Simulation summary

We ran SevenNet-l3i5 (machine-learned potential) on Ga2AlAsSb2 (#156) (+1.5% equibiaxial strain in (0001)) and found that its lowest optical phonon at the zone centre (negative if imaginary) is 42.74 cm⁻¹. When Sc3LaB (#221) is calculated with RPBE, the lowest optical phonon at the zone centre (negative if imaginary) is 46.86 cm⁻¹. We ran DFT-PBEsol on Hf2ZrCr2N5 (R3m) (+1.5% biaxial strain in the (0001) plane) and found that its density of states within about 0.2 eV of the Fermi level is 0.316 states/eV per atom, its spin polarisation near the Fermi level is -10.56 %, its largest spin moment on one atom is 2.384 μB, its energy relative to the unstrained cell is 7.050 meV/atom and its mean in-plane stress, positive in tension is 7.377 GPa. When gamma-molybdenum monocarbide (#187) is calculated with SevenNet-l3i5 (machine-learned potential) (remark: without LO-TO splitting), the highest zone-center phonon frequency is 506 cm-1. We ran DFT-PBE on wurtzite GaN (P63mc) (+1% biaxial strain in the (0001) plane, other dimensions held) and found that its mean electronic relative permittivity is 5.876 and its long-wavelength refractive index (mean over directions) is 2.424. Measurements on unstrained GaN (P63mc) find an electronic permittivity of 5.47 (from refractive index squared) and a refractive index of 2.6 (at 400 nm). When tapiolite iron(II) tantalate (in the ferromagnetic phase) is calculated with DFT-r2SCAN, the net magnetic moment is 0.4 μB/atom. When SiGeO4 (#65) is calculated with DFT-PBEsol (remark: doubtful: it includes the strain energy of another functional's geometry), the formation energy is -2.2 eV/atom. We ran DFT-PBEsol on ThAu (#63) (remark: without LO-TO splitting) and found that its highest zone-center phonon frequency is 134 cm-1. We ran DFT-PBEsol on HfZr3N4 (#166) (-0.75% axial strain in the [0001] direction) and found that its lattice constant a is 3.213 Å, its lattice constant c is 31.28 Å, its density is 9.053 g/cm³, its mean distance to the nearest neighbour is 2.256 Å, its shortest distance from Hf to its first shell of neighbours is 2.236 Å and its longest distance from Hf to its first shell of neighbours is 2.236 Å. We ran DFT-r2SCAN on SnGe3 (#160) (-1% axial strain in the [11-20] direction) and found that its volume is 26 Å³/atom. We ran PET-OMat-S (machine-learned potential) on cubic STO (lattice fixed to that of CaTiO3) and found that its bulk modulus is 201 GPa. In the lab, unstrained SrTiO3 (Pm-3m) shows a bulk modulus of 174 GPa. When ZrF4 (zirconium fluoride) (#68) is calculated with PBE+D3(BJ), the density is 4.450 g/cm³, the mean distance to the nearest neighbour is 2.126 Å, the lattice constant a is 5.012 Å, the lattice constant b is 9.969 Å, the lattice constant c is 4.995 Å and the mean distance from the F site to its first shell of neighbours is 2.131 Å. When ZrF4 (C2/c) is measured, the density is 4.66 g/cm³ (X-ray). When K6MnSe4 (P63mc) (no spin) is calculated with DFT-PBEsol, the energy relative to the ferromagnetic start is 2589 meV per Mn atom. When elpasolite cesium sodium yttrium fluoride is calculated with PET-OMat-S (machine-learned potential), the shear modulus (Hill average) is 16.53 GPa, the Young's modulus (Hill average) is 42.12 GPa, the elastic constant C11 is 49.12 GPa, the elastic constant C12 is 21.97 GPa, the elastic constant C44 is 18.86 GPa and the Poisson's ratio (Hill average) is 0.274. When ZnGeN2 (zinc germanium nitride) (#187) is calculated with DFT-PBE, the density of states within about 0.2 eV of the Fermi level is 0.353 states/eV per atom. We ran HSE06@PBE on LiCaInF6 (#163) and found that its theoretical smallest direct gap is 7.761 eV. We ran rev-vdW-DF2 on PtReSe4 (#10) and found that its mean distance from the Re site to its 6 nearest neighbours is 2.524 Å. When HfO2 (hafnia) (#137) (+2% (001) biaxial strain, out-of-plane dimension fixed) is calculated with DFT-PBEsol, the mean electronic relative permittivity is 5.001, the long-wavelength refractive index (mean over directions) is 2.236 and the birefringence (extraordinary less ordinary index) is -0.156. In the lab, unstrained HfO2 (phase not stated) shows an electronic permittivity of 4 (refractive index squared) and a refractive index of 1.95 (infrared). We ran PBEsol+SOC on Al3InSb4 (Pm-3m) and found that its density of states within about 0.2 eV of the Fermi level is 0.506 states/eV per atom. When LaZn2 (#74) (pressurized to 2 GPa) is calculated with DFT-PBE, the density of states within about 0.2 eV of the Fermi level is 0.727 states/eV per atom. We ran DFT-PBEsol on BaSrTi2O6 (BST50) (#38) (remark: doubtful) and found that its hole mass (harmonic mean over directions) is 1.240 m_e. We ran DFT-PBE on Ni4AuCuSn2 (#166) (+3% equibiaxial strain in (0001)) and found that its volume is 15 Å³/atom. We ran PBE+D3 on GaAlO3 (#146) (+3% (0001) biaxial strain, out-of-plane dimension fixed) and found that its mean electron effective mass is 0.30 m_e. When Nb3WMo3 (#160) (+2% equibiaxial strain in (0001)) is calculated with DFT-r2SCAN, the strain normal to the (0001) plane is -1.533 %. We ran DFT-PBE on MgZnAl4O8 (#8) (+0.75% equibiaxial strain in (001)) and found that its volume is 10 Å³/atom. When BaAl2TiO6 (Imm2) is calculated with DFT (LDA), the theoretical band gap is 2.0 eV. We ran MACE-MPA-0 (machine-learned potential) on SnSi3C4 (#215) (+1% equibiaxial strain in (111)) and found that its energy relative to the unstrained cell is 3.049 meV/atom and its mean in-plane stress, positive in tension is 4.097 GPa. When Y2InGaO6 (#187) (+1.2% shear deformation between [11-20] and [0001]) is calculated with DFT-PBE, the hole mass (harmonic mean over directions) is 1.224 m_e, the energy relative to the unstrained cell is 0.470 meV/atom and the shear stress is 0.922 GPa. When Al3P2As (#8) is calculated with DFT-r2SCAN, the mean distance from the Al site to its 4 nearest neighbours is 2.399 Å. We ran PET-MAD-S 1.6 (machine-learned potential) on rhombohedral antimony (#166) (-1% axial strain in the [11-20] direction) and found that its volume is 32 Å³/atom. When unstrained Sb (R-3m) is measured, the volume is 30.14 Å³/atom (diffraction). We ran DFT-PBE on C15 CaNi2 (#227) (pressurized to 1.5 GPa) and found that its volume is 15 Å³/atom. We ran optB88-vdW on IrCuAl6 (#187) (pressurized to 3 GPa) and found that its theoretical band gap is 0.0 eV.